compound, space group, method, theoretical band gap [eV], observed
IrCdSr2O6, "P21/c, no. 14", r2SCAN, 0.84, -
ordered ZnIn0.5Al1.5Se4, "P1, no. 1", r2SCAN+rVV10, 2.39, -
α-V2O5, "Pmmn, no. 59", HSE06, 3.42, "band gap 2.06 eV (powder, diffuse reflectance)"
CsCl-type OsSi, -, r2SCAN+rVV10, 0.00, "OsSi (cubic, P213): band gap 0.34 eV"